Calculated properties

When the point defect Al_Ge in trigonal ordered Ge₀.₅Si₀.₅O₂ [No. 152] is calculated with the study of a defect (r²SCAN, against HSE06's band edges, with one trapped carrier's self-interaction removed), the defect's formation energy in mid-gap, under the growth that favours it is 0.58 eV.
We ran HSE06 on tetragonal ordered CuGa₀.₅Al₀.₅Te₂ [No. 82] and found that its calculated band gap is 1.6 eV. Experiment gives CuGa0.5Al0.5Te2 (alloy, I-42d) a band gap of 1.65 eV (film, optical absorption).